We ran HSE on MgHfIrAl in F$\bar{4}$3m, No. 216 and found that its calculated band gap is 1.55 eV.

We ran LDA (VWN)+SOC on MgMoPt$_{6}$ in P4/mmm, No. 123 and found that its density of states within about 0.2 eV of the Fermi level is 0.647 states/eV per atom.

When Sc3Ir3Rh3AlGa2 in Imm2 is calculated with r2SCAN+SOC, the density of states within about 0.4 eV of the Fermi level is 0.218 states/eV per atom and the energy of mixing from ScIrRhGa and ScIrRhAl in the F-43m structure is -0.923 meV/atom.

We ran PET-OMat-S (machine-learned potential) on LiAg$_{2}$NbS$_{4}$ in P$\bar{4}$2m, No. 111 and found that its volume is 27.9 Å³ per atom.

We ran r2SCAN+D3(BJ) on WMo$_{3}$S$_{8}$ in P$\bar{6}$m2, No. 187 (sheared by +2.25% between the [1$\bar{1}$00] and [0001] axes) and found that its mean distance to the nearest neighbour is 2.400 Å, its shortest distance from S to its first shell of neighbours is 2.399 Å and its longest distance from S to its first shell of neighbours is 2.406 Å.

We ran HSE12s on ZnY3N in Pmmm (on the lattice of MgY3N) and found that its lowest optical phonon at the zone centre (negative if imaginary) is 63.10 cm⁻¹.

We ran PBEsol on HSE06 bands+SOC on B$_{2}$NP in P3m1, No. 156 and found that its electron mobility at 300 K (along c) is 657.0 cm²/(V s), its hole mobility at 300 K (along c) is 296.8 cm²/(V s) and its hole mobility at 300 K (in the strained plane, on average) is 400.8 cm²/(V s).

We ran GW (G0W0 from r2SCAN) on Pb$_{2}$SeTe in P$\bar{3}$m1, No. 164 and found that its calculated band gap is 1.37 eV. In the lab, PbSe0.5Te0.5 (alloy, Fm-3m) shows a band gap of 0.3 eV (300 K, optical gap).

We ran LDA (VWN) on WNi$_{4}$ in I4/mmm, No. 139 (lattice parameters set to WRh$_{4}$ values) and found that its net moment is 0.29 μB per atom.

When BeAg2GeS4 in I-42m is calculated with HSE (remark: without LO-TO splitting), the top optical phonon is 557 cm⁻¹.

We ran r²SCAN on ScZrRuPt in F$\bar{4}$3m, No. 216 (biaxially strained by +1% in the (001) plane) (remark: without LO-TO splitting) and found that its top optical phonon is 259 cm⁻¹.

When MoPt2-type VPt$_{2}$ in Immm, No. 71 is calculated with PET-OMat-S (machine-learned potential), the lowest optical phonon at the zone centre (negative if imaginary) is 99.18 cm⁻¹.

We ran r²SCAN on Cu$_{2}$HgIn$_{2}$Se$_{4}$S in Cm, No. 8 and found that its volume is 24.8 Å³ per atom.

When Au3TaS3Te in R3m is calculated with PET-MAD-S 1.6 (machine-learned potential), the energy of formation is -0.40 eV per atom.

We ran r²SCAN on Cd$_{4}$Zn$_{4}$S$_{5}$Se$_{3}$ in R3m, No. 160 (lattice parameters set to Mg$_{4}$Zn$_{4}$S$_{5}$Se$_{3}$ values) and found that its mean distance to the nearest neighbour is 2.389 Å and its mean distance from the Cd site to its 4 nearest neighbours is 2.516 Å.

When HfTiB4 in Immm is calculated with optB86b-vdW, the volume is 9.3 Å³ per atom.